BaSn5 (P6/mmm): theory against experiment

Band gap: calculated: LDA 0.00 eV; r2SCAN+rVV10 0.00 eV; GGA-PBEsol 0.00 eV; rVV10 0.00 eV; HSE 0.00 eV; r²SCAN 0.00 eV; HISS 0.00 eV; GGA-PBE 0.00 eV; mBEEF 0.00 eV; WC 0.00 eV; rev-vdW-DF2 0.00 eV | measured: 0 eV (hP6-BaSn5 type, a metal, no gap)
Debye temperature: calculated: rVV10 153 K; vdW-DF-cx 175 K; rev-vdW-DF2 165 K; r2SCAN+D3 164 K; r2SCAN+D4 159 K; revPBE 147 K; LDA 178 K; HSE 173 K; LAK 98.3 K; optB88-vdW 157 K; GGA-PBE 157 K; HSE06+D3 204 K; r²SCAN 152 K; GGA-PBEsol 174 K | measured: 182.5 K (hexagonal, AlB2-derived variant, single crystal, calorimetric, relaxation heat capacity); 182 K (roughly, from the low-temperature heat capacity, on a single crystal)
Lattice constant c: calculated: r2SCAN+D3 7.15 Å; GGA-PBE 7.212 Å; SCAN 7.132 Å; optB86b-vdW 7.066 Å; vdW-DF3-opt2 7.07 Å; BLYP 7.456 Å; PBE0 7.228 Å; LDA 6.974 Å; vdW-DF2 7.454 Å; rev-vdW-DF2 7.086 Å; r²SCAN 7.229 Å; revPBE+D3 6.995 Å; GGA-PBEsol 7.057 Å; HSE 7.24 Å | measured: 7.097 Å (hexagonal, single crystal, 300 K, single-crystal X-ray diffraction)
Superconducting temperature: calculated: PBEsol + spin-orbit coupling, by McMillan's formula 3.3 K; anisotropic Eliashberg theory in PBEsol 3.2 K; PBEsol + spin-orbit coupling 3.1 K; PBEsol + spin-orbit coupling, by Allen and Dynes formula 3.5 K; isotropic Eliashberg theory in PBEsol 3 K | measured: 4.4 K (roughly, by magnetisation and heat capacity, on a single crystal)
Electron-phonon coupling: calculated: linear response in PBEsol 0.82; PBEsol + spin-orbit coupling 0.83 | measured: 0.65 (single crystal, by McMillan's formula, McMillan equation with mu* = 0.10)
Lattice constant a: calculated: LDA 5.281 Å; r2SCAN+D3 5.362 Å; SCAN 5.391 Å; PBE0 5.335 Å; BLYP 5.603 Å; GGA-PBE 5.439 Å; AM05 5.349 Å; optB86b-vdW 5.408 Å; vdW-DF3-opt2 5.414 Å; r²SCAN 5.396 Å; GGA-PBEsol 5.332 Å; rev-vdW-DF2 5.424 Å; HSE 5.344 Å; revPBE+D3 5.34 Å | measured: 5.37 Å (hexagonal, single crystal, 300 K, single-crystal X-ray diffraction); 5.368 Å (hexagonal, AlB2-derived variant, 300 K, powder x-ray diffraction with Si internal standard)